Calculated properties

In7Zn5 in Pmm2, with the lattice vectors of In7Sn5; DFT (r2SCAN); calculated band gap 0.00 eV
CuNbO3 in C2/m; hybrid DFT (HSE06); calculated band gap 2.32 eV; vs experiment: band gap = 2.0 eV
GeSe in Pm-3m; WC; calculated band gap 0.00 eV; vs experiment: GeSe (orthorhombic, Pnma): band gap = 1.1 eV (indirect)
orthorhombic I in Cmce; HSE06+D3(BJ); calculated band gap 1.47 eV; vs experiment: band gap = 1.3 eV
Fe3Rh5 in P4/mmm; BEEF-vdW; calculated band gap 0.00 eV
Au2HgGeS4 in Pmn2_1; hybrid DFT (HSE06); calculated band gap 1.70 eV
Sr3Pd3Ga2Sn in Cm; optB88-vdW; calculated band gap 0.00 eV
PbTiO3 in R-3c; optB88-vdW; calculated band gap 1.59 eV
Li2ZnGeS4 in Ama2; DFT (PBEsol); calculated band gap 2.43 eV; vs experiment: Li2ZnGeS4 (α, orthorhombic): band gap = 4.07 eV
YMnCoGe2 in I-4m2; DFT (PBEsol); calculated band gap 0.00 eV
CoPS in Pca2_1; hybrid DFT (HSE06); calculated band gap 2.11 eV; vs experiment: CoPS (pyrite-type derivative, tetragonal): band gap = 0.4 eV (298 K)
Ba3GeAlSn2 in Imm2, -4.5% uniaxial strain along [100], other dimensions held; r2SCAN+D3(BJ); calculated band gap 0.00 eV
Sr2CaRuO6 in I4/m, -2.4% biaxial strain in the (001) plane, other dimensions held; HSE12s (remark: doubtful); calculated band gap 0.92 eV
Pd3TeSe5 in R3; M06-SX; calculated band gap 0.00 eV
ordered Rb0.5Li0.5HBrCl in C2, +2.4% strain along [010], no Poisson relaxation; TASK; calculated band gap 7.46 eV
BaAu2GeS2Se2 in P2_12_12; hybrid DFT (HSE06); calculated band gap 1.72 eV
Na2AlH5 in P4/mmm, +1.2% biaxial strain in the (110) plane; DD-PBE0; calculated band gap 4.32 eV
hexagonal SrNiO3, +3% [1-100] uniaxial strain; MS1; calculated band gap 2.03 eV
SrCuInS3 in Cmcm, -1% [001] uniaxial strain; hybrid DFT (HSE06); calculated band gap 1.60 eV
ordered Ti0.25Zr0.75SSe in P3m1, with the lattice vectors of TiW3S4Se4; PBEsol+DMFT; calculated band gap 0.00 eV
TiSn2PtS8 in Cm, at p = 1 GPa; rev-vdW-DF2; calculated band gap 0.00 eV
InTaO4 in P1; v2-sregTM; calculated band gap 3.18 eV
AuVF6 in R-3; GW (G0W0 from PBEsol); calculated band gap 2.46 eV
MnFe8Ni3 in Pmmm, at p = 7.5 GPa; HSE03; calculated band gap 0.00 eV
Ti2Al7 in Fmmm; hybrid DFT (HSE06); calculated band gap 0.00 eV
scheelite ScVO4; TASK; calculated band gap 3.20 eV; vs experiment: ScVO4 (I41/amd): optical gap = 3.49 eV (77 K, lowest band of the luminescence excitation spectrum)
CaCu2O3 in Pmmn; PBEsol+DMFT; calculated band gap 1.75 eV
PtP in R-3m, -3% (0001) biaxial strain; DFT (LDA); calculated band gap 0.00 eV
Au2ZnSiSe2Te2 in C2; hybrid DFT (HSE06); calculated band gap 1.41 eV
SnGe3Si10 in R3m; DFT (r2SCAN); calculated band gap 0.00 eV
36H-SiC, +1% (0001) biaxial strain; HISS; calculated band gap 3.19 eV; vs experiment: unstrained SiC (α, P63mc): band gap = 2.9 eV (indirect, approximate)
Rb3RhH6 in Fm-3m; WC; calculated band gap 2.90 eV